SiO2: α-quartz with 1 Al, 1 N and 1 H added, and 2 O and 1 Si removed, in charge state +2, structure 2e6541 | PBEsol | energy relative to the initial configuration -1.91 eV
vacancy-ordered double perovskite cesium tellurium iodide | HSE06 | calculated band gap E<sub>g</sub> 1.8 eV; vs observed: optical gap = 1.59 eV (approximate, UV-visible diffuse reflectance)
tetragonal Ti<sub>2</sub>NbMo<sub>2</sub>Cu<sub>3</sub> [P4/mmm] | r2SCAN | calculated band gap E<sub>g</sub> 0.0 eV
Cs2NaAlCl6 [Fm-3m] | HSE06 | calculated E<sub>g</sub>^dir 5.59 eV
tetragonal Y<sub>2</sub>Hf<sub>2</sub>O<sub>5</sub>Se<sub>2</sub> [I4/mmm] | r2SCAN | E<sub>f</sub> -3.3 eV atom⁻¹
triclinic Sr<sub>2</sub>CoSbO<sub>6</sub> [P-1] | r2SCAN | volume per atom 12 Å³ per atom
tetragonal lanthanum dicarbide | r²SCAN+rVV10 | surface energy of the most stable facet and termination 0.81 J m-2 | work function of the most stable termination of the lowest-energy surface 2.27 eV
SiC: 4H-SiC with 1 B, 2 C and 1 N added, and 1 Si removed, in charge state +1, structure f1442c | PBEsol | energy relative to the initial configuration 0.92 eV
monoclinic Ta<sub>7</sub>Nb<sub>2</sub>Bi [C2/m], (0 0 1) surface | r²SCAN+rVV10 | work function 4.1 eV
La3CuBeS6 [P63], (10-12) surface | r2SCAN | surface energy per unit area 0.5 J m-2
wolframite-type magnesium tungstate [P2/c] | rev-vdW-DF2 | net magnetization 0.0 μB per atom
AlGeSe [R-3m], (0001) surface | r²SCAN+D4 | surface energy per unit area 0.1 J m-2
orthorhombic YbPt<sub>2</sub>Pb [Pmma], (0 0 1) surface | r²SCAN+rVV10 | surface energy per unit area 0.7 J m-2
orthorhombic SrOs<sub>2</sub>B<sub>2</sub> [Fddd] | PBEsol | net magnetization 0.0 μB per atom
orthorhombic LaPtGeSi<sub>2</sub> [Imm2], (1 0 0) surface | RPBE | E<sub>ads</sub>(H) from RPBE 0.02 eV | *CH<sub>3</sub> adsorption energy ΔE from RPBE 0.86 eV | RPBE-calculated ΔE<sub>ads</sub>(H) − ΔE<sub>ads</sub>(CH<sub>3</sub>) -0.84 eV
sphalerite zinc telluride | HSE06 | volume per atom 29 Å³ per atom; vs observed: volume = 28.08 Å³/atom (diffraction)
K2NiF4 [I4/mmm] | r²SCAN+rVV10 | net magnetization 0.0 μB per atom
orthorhombic Ba<sub>2</sub>YAlPo<sub>5</sub> [Cmc2<sub>1</sub>], H<sub>i</sub> | r²SCAN+rVV10, against HSE06's band edges | donor ionization energy ΔE<sub>D</sub> from the conduction band edge 0.56 eV | E<sub>A</sub> − E<sub>V</sub> 0.58 eV | ionisation energy of the defect's deepest level with respect to the closer band edge 0.56 eV
Zn ZIF with H at position 2 and H at 4 and 5 | PBE-D4 | bulk modulus K 5.56 GPa | static dielectric constant 1.94 | maximum inscribed sphere diameter 12.3 angstrom
Si: silicon with 1 B and 1 Si added, structure 964afa | PBEsol | energy relative to the initial configuration 0.37 eV
rhombohedral LiSbTeO<sub>6</sub> [R3] | r²SCAN+rVV10 | volume per atom 11 Å³ per atom
PbInCl7 [C2/m] | HSE06 | calculated band gap E<sub>g</sub> 2.5 eV
orthorhombic K<sub>3</sub>ScAs<sub>2</sub> [Ibam] | r²SCAN+rVV10 | E<sub>f</sub> -0.9 eV atom⁻¹
tetragonal CuAlSiSe<sub>4</sub> [I-4] | HSE06+D3 | calculated band gap E<sub>g</sub> 2.3 eV
ZrN/HfO<sub>2</sub> (2.3 nm)/SiO<sub>2</sub> (0.7 nm) stack with 1 Ti and 1 Zr in the cap plane, 3 vacancies in the oxygen plane, 4 vacancies in the contact plane and 3 O in the second plane | PBEsol rigid separation | work per unit area to separate the interface into two free surfaces 6.10 J m-2
cubic LiPtInGa [F-43m] | r2SCAN | density 10.02 g/cm^3 | formation energy with respect to competing phases 67 meV/atom | atomisation energy per atom 3.71 eV atom⁻¹ | density of states at the Fermi energy 0.22 per eV per atom
Cs2AgRhCl6 [Fm-3m], interstitial H | the study of a defect (r²SCAN+rVV10, against HSE06's band edges) | ΔE<sub>f</sub> of the defect at midgap under optimal growth conditions for its formation 1.10 eV | E<sub>f</sub>(H_i⁺, E<sub>F</sub> = E<sub>VBM</sub>) -0.04 eV
Hg in Al14Ga20In2N36 | HSE06 momentum matrix elements and transition energies | radiative electron capture coefficient 0.569 10⁻¹³ cm³/s
cubic RbSrPd<sub>4</sub> [F-43m] | r2SCAN | E<sub>f</sub> -0.3 eV atom⁻¹
cubic PdCdSb [F-43m], (1 1 1) surface | PBE | surface energy per unit area 0.6 J m-2
spinel Y<sub>2</sub>CdSe<sub>4</sub> [Fd-3m] | r²SCAN+rVV10 | density 5.05 g/cm^3 | formation energy with respect to competing phases 3 meV/atom | atomisation energy per atom 4.74 eV atom⁻¹
AlN: AlN with 1 C and 3 O added, and 1 Al and 2 N removed, in charge state −1, structure 639964 | PBEsol | energy relative to the initial configuration -2.11 eV